Simulation summary

According to DFT (PBE), the (010) surface of Rb2Pd3Se4 (space group Fddd) (8.5 Å film) has an electron work function of 4.3 eV.
According to DFT (PBEsol), ZnCdTe2 (space group P-4m2, no. 115) (remark: doubtful: it includes the strain energy of another functional's geometry) has a mixing energy relative to CdTe and ZnTe in the F-43m structure of 10.71 meV/atom.
According to HSEsol, Al5PAs4(11-20) surface (space group R3m, no. 160) (8.0 Å thick film) has a calculated lowest direct bandgap of 2.125 eV.
At the DFT-LDA level, SnO (space group Pmn21) shows a cell volume per atom of 18 A^3/atom. In experiments on SnO (P4/nmm), the volume is 18.13 Å³/atom (296 K, diffraction).
According to EAM (force field), CoNiCu (space group C2/m, no. 12) has a wavenumber of the lowest-lying optical phonon at the Brillouin zone centre (negative if imaginary) of 108.5 cm⁻¹.
At the DFT (PBE) level, an ultrathin sheet of WMoTeS3 shows a ΔH_f of -0.6 eV per atom.
According to DFT (PBE), a neutral vacancy (VSi) in Si (space group P-3m1, no. 164) (36 atoms/cell) has an avg. 1NN radial relaxation around the defect (+ outward, − inward) of -0.124 angstrom and a maximum host-atom displacement of 0.147 angstrom.
At the DFT (PBE) level, MgO(001) surface (space group Fm-3m, no. 225) (10.5 Å thick film) shows a specific surface energy of 1.0 J m⁻². Measurements on it find a surface energy of 1.15 J/m² (rock-salt, (001) face).
At the PW91 level, MgTiNi2Bi2(11-20) surface (space group R3m, no. 160) (4.3 Å thick film) shows an EA of 3.9 eV.
According to PBE+D3(BJ), Hf2Zr2S5Se3 (space group Cm, no. 8) (remark: doubtful) has an electron effective mass of 0.48 m_0.
At the DFT-LDA level, an ultrathin sheet of Mo2S2SeTe (remark: doubtful) shows an EA of 3.8 eV.
According to DFT (PBE), the (010) surface of Ga3AlAs2Bi2 (space group Cm) (10.8 Å film) has an EA of 4.1 eV.
At the DFT (PBEsol) level, Ni2TlSe2(100) surface (space group I4/mmm, no. 139) (7.6 Å thick film) shows an electron work function of 4.5 eV.
According to PBE+D3, the (11-20) surface of KHgAs (space group P63/mmc) (9.0 Å film) (remark: doubtful: it includes the strain energy of another functional's geometry) has a specific surface energy of 0.5 J m⁻².
At the DFT (PBE) level, an ultrathin sheet of GaSe shows a calculated energy band gap of 1.8 eV.
According to DFT (PBEsol), CaCdF4(100) surface (space group C2/m, no. 12) (18.7 Å thick film) has a VBM depth below vacuum of 8.1 eV.